DFT results

orthorhombic Hg2ZnAu6Pt3 (space group No. 35), (100) biaxial strain, ε∥ = +2%, ε⊥ = 0 by GGA-PBEsol (remark: without LO-TO splitting) -> top zone-centre optical mode 161 1/cm
cubic CuPt (space group No. 221) by HSE (remark: without LO-TO splitting) -> top zone-centre optical mode 212 1/cm
L12 PtFe3 (space group No. 221) by MEAM (force field) (remark: without LO-TO splitting) -> top zone-centre optical mode 230 1/cm
orthorhombic ordered Cd0.2Zn0.8Se0.8Te0.2 (space group No. 44), at 1 gigapascals by GGA-PBEsol (remark: without LO-TO splitting) -> top zone-centre optical mode 231 1/cm
monoclinic InTlRb2O4 (space group No. 10), (010) biaxial strain, ε∥ = +2%, ε⊥ = 0 by GGA-PBEsol (remark: without LO-TO splitting) -> top zone-centre optical mode 431 1/cm
trigonal In4P2BiSb (space group No. 156) by GGA-PBEsol (remark: without LO-TO splitting) -> top zone-centre optical mode 306 1/cm
trigonal Pt2ZrSSe5 (space group No. 156) by rVV10 (remark: without LO-TO splitting) -> top zone-centre optical mode 292 1/cm
tetragonal ZnMoNb6 (space group No. 139) by GGA-PBEsol (remark: without LO-TO splitting) -> top zone-centre optical mode 228 1/cm
tetragonal Ir2RuNb (space group No. 123) by PET-MAD-S 1.6 (machine-learned potential) (remark: without LO-TO splitting) -> top zone-centre optical mode 194 1/cm
tetragonal Zr3GeO8 (space group No. 121), (110) biaxial strain, ε∥ = +2%, ε⊥ = 0 by GGA-PBEsol (remark: without LO-TO splitting) -> top zone-centre optical mode 713 1/cm
hexagonal iron germanide (space group No. 191), -3.6% [1-100] uniaxial strain by r²SCAN (remark: without LO-TO splitting) -> top zone-centre optical mode 331 1/cm [measured: unstrained FeGe (cubic B20, P213): highest zone-centre phonon 290 cm⁻¹ (single crystal, far-infrared reflectivity)]
RbTcF6 (space group Fm-3m) by PET-OMat-S (machine-learned potential) (remark: without LO-TO splitting) -> top zone-centre optical mode 627 1/cm
Ga2Te5 (space group I4/m), +1.5% uniaxial strain along [100] by MACE-MPA-0 (machine-learned potential) (remark: without LO-TO splitting) -> top zone-centre optical mode 204 1/cm
trigonal SnCa2Se3 (space group No. 164) by GGA-PBEsol (remark: without LO-TO splitting) -> top zone-centre optical mode 246 1/cm
ScCo2Pb (space group Fm-3m) by HSE03 (remark: doubtful; without LO-TO splitting) -> top zone-centre optical mode 237 1/cm
BaAuSi3 (space group I4mm) by SevenNet-0 (machine-learned potential) (remark: without LO-TO splitting) -> top zone-centre optical mode 287 1/cm
rhombohedral Sc2SiTe (space group No. 166), (10-10) in-plane biaxial strain of +1% by r²SCAN (remark: without LO-TO splitting) -> top zone-centre optical mode 312 1/cm
Mg2CdZn2Se5 (space group I-4m2) by MACE-MPA-0 (machine-learned potential) (remark: without LO-TO splitting) -> top zone-centre optical mode 315 1/cm
Lu2Zr2S7 (space group Fd-3m) by SevenNet-l3i5 (machine-learned potential) (remark: without LO-TO splitting) -> top zone-centre optical mode 409 1/cm
monoclinic HgZn2Se2Te (space group No. 8), under +0.75% shear between [100] and [010] by SOGGA (remark: without LO-TO splitting) -> top zone-centre optical mode 212 1/cm
BeZn5S4Te2 (space group Cm) by GGA-PBEsol (remark: without LO-TO splitting) -> top zone-centre optical mode 481 1/cm
tetragonal Co2YGe2 (space group No. 139) by MACE-MPA-0 (machine-learned potential) (remark: without LO-TO splitting) -> top zone-centre optical mode 273 1/cm
tetragonal Zn2MnBa2P2O2 (space group No. 139) by GGA-PBEsol (remark: without LO-TO splitting) -> top zone-centre optical mode 410 1/cm
trigonal MgPb2S3 (space group No. 164) by PET-OMat-S (machine-learned potential) (remark: without LO-TO splitting) -> top zone-centre optical mode 263 1/cm
YNaSe2 (space group P-3m1) by GGA-PBEsol (remark: without LO-TO splitting) -> top zone-centre optical mode 238 1/cm
tetragonal CdAg2GeS4 (space group No. 121) by GGA-PBEsol (remark: without LO-TO splitting) -> top zone-centre optical mode 364 1/cm
orthorhombic AgW5 (space group No. 65) by MACE-MPA-0 (machine-learned potential) (remark: without LO-TO splitting) -> top zone-centre optical mode 164 1/cm
trigonal InVSbF6 (space group No. 143) by rVV10 (remark: without LO-TO splitting) -> top zone-centre optical mode 392 1/cm
orthorhombic MnCr2 (space group No. 63), (010) in-plane biaxial strain of -0.8% by r²SCAN (remark: without LO-TO splitting) -> top zone-centre optical mode 338 1/cm
tetragonal Cu2AgIr (space group No. 123), at 2.5 gigapascals by LDA (remark: without LO-TO splitting) -> top zone-centre optical mode 263 1/cm
full-Heusler Ru2VSi by vdW-DF-cx (remark: not the ground state; without LO-TO splitting) -> top zone-centre optical mode 307 1/cm
rhombohedral ZnPd3CuHf (space group No. 160) by PET-OMat-S (machine-learned potential) (remark: without LO-TO splitting) -> top zone-centre optical mode 342 1/cm